Within OFR2, tetragonal CsNbO3 (space group #99) is found to have a V/N of 17.6 Å3/atom. Experiment gives CsNbO3 (P21/c) a volume of 18.67 Å³/atom (diffraction).
Within r2SCANh, tetragonal ordered BaSe0.5Te0.5 (space group #123) is found to have a calculated energy gap of 2.62 eV.